According to r2SCAN meta-GGA, the (100) surface of MnFe4Si3 (space group Amm2) has a r2SCAN-calculated adsorption energy E_ads for COOH of -1.43 eV, a r2SCAN-calculated adsorption energy E_ads for HCOO of -2.50 eV and an E_ads(COOH) − E_ads(HCOO) (r2SCAN) of 1.069 eV.

According to r2SCAN+rVV10, SrPb3S4 (space group P4/mmm, no. 123) has a ρ_calc of 6.56 g/cc, a decomposition energy (negative if stable) of 4 meV atom⁻¹ and a cohesive energy per atom of 4.07 eV per atom.

According to r2SCAN meta-GGA, the (331) surface of GdPdCu4 (space group F-43m) has a γ_surf of 1.6 J m-2.

At the r2SCAN meta-GGA level, CaV2O6 (calcium metavanadate) (space group Pbcn, no. 60) shows a net magnetic moment μ of 0.0 μ_B/atom.

According to r2SCAN+rVV10, Ta4Fe3 (space group P6/mmm) has a mean energy for a set of vacant lattice sites of 2.93 eV.

At the r2SCAN meta-GGA level, a neutral O vacancy in X2-Sc2SiO5 (space group C2/c) shows a change in net magnetic moment per vacancy of 0.00 μ_B.

According to r2SCAN meta-GGA, Ta3Nb2B6 (space group Cmmm, no. 65) has a B0 of 296 GPa.

According to RPBE, a (311)-oriented MnIr2 surface (space group Cmmm, no. 65) (slab: large) has a DFT-RPBE adsorption energy E_ads of H of -0.427 eV.

At the r2SCAN+rVV10 level, a neutral missing copper atom (v(Cu)) in Y2Cu2Ag (space group P4/mbm, no. 127) shows a change in net magnetic moment per vacancy of 0.36 μ_B.

According to r2SCAN meta-GGA, Sc11Ge10 (space group I4/mmm, no. 139) has a shear modulus μ of 57 GPa and a Young's modulus E of 142 GPa.

At the r2SCAN for the defects, against the other code's G0W0 band edges level, Mg2ZnO3 (space group Cmcm, no. 63) shows a p-type pinning level above the G0W0 valence band edge of 0.73 eV and an n-type doping limit below the G0W0 CBM of -0.03 eV.

At the HSE06 hybrid DFT level, NaInGe2O6 (space group C2/c, no. 15) shows an atomic volume of 13 Å³ per atom. In the lab, it shows a volume of 12.54 Å³/atom (293 K, diffraction).